Calculated properties

| Formula | Symmetry | Method | Atomic volume [Å³ per atom] | expt. |
|---|---|---|---|---|
| ScTi3N4 | Pm-3m | DFT-r2SCAN | 10 | - |
| orthorhombic nickel monosilicide | Pmmn, no. 59 | DFT-r2SCAN | 11 | NiSi (Pnma): volume = 12.09 Å³/atom (diffraction) |